Crystal & Symmetry & Case & Theory & Remark & Result & measured \\
\hline
rhombohedral ordered Mg$_{0.4}$Zn$_{0.6}$Se$_{0.4}$Te$_{0.6}$ & R3m & - & DFT-r2SCAN & - & mean electron effective mass 0.16 electron masses & - \\
cubic perovskite rubidium trifluorozincate & - & (111) biaxial strain, ε = +0.5% & WC+SOC & doubtful & hole mass (harmonic mean over directions) 1.151 m_e & - \\
rock-salt zinc monoxide & Fm-3m & - & DFT-PBEsol & doubtful & Poisson's ratio (Hill average) 0.335; longitudinal speed of sound in a polycrystal 6.354 km/s & ZnO (P63mc): Poisson's ratio 0.36 (polycrystal, 298 K), longitudinal speed of sound 5.96 km/s (Voigt-Reuss-Hill average of measured elastic constants) \\
monoclinic Fe$_{3}$Ni$_{3}$Se$_{8}$ & C2/m & (001) biaxial strain, ε = -4.5% & DFT (LDA) & - & lattice constant a 11.01 Å; lattice constant b 3.359 Å; lattice constant c 12.09 Å; density 8.033 g/cm³; mean distance to the nearest neighbour 2.287 Å; shortest distance from Se to its first shell of neighbours 2.264 Å & - \\
trigonal Al$_{3}$PAs$_{2}$ & P3m1 & - & DFT-PBEsol & - & mean electron effective mass 0.32 electron masses & - \\
rhombohedral HfSTe & R3m & using the MoSTe cell parameters & PBE+D3(BJ) & - & mean distance to the nearest neighbour 2.607 Å; mean distance from the Hf site to its 6 nearest neighbours 2.679 Å & - \\
trigonal ZrSe$_{2}$ (zirconium(IV) selenide) & P-3m1 & - & PBE+D3(BJ) & - & shear modulus (Hill average) 26.28 GPa; Young's modulus (Hill average) 63.25 GPa; elastic constant C11 109.4 GPa; elastic constant C12 21.54 GPa; elastic constant C13 9.31 GPa; elastic constant C33 48.59 GPa & - \\
cubic TbN (terbium(III) nitride) & Fm-3m & uniaxially strained by +1.6% along [111] & DFT-PBEsol & doubtful & density of states within about 0.2 eV of the Fermi level 2.013 states/eV per atom; spin polarisation near the Fermi level -96.39 % & - \\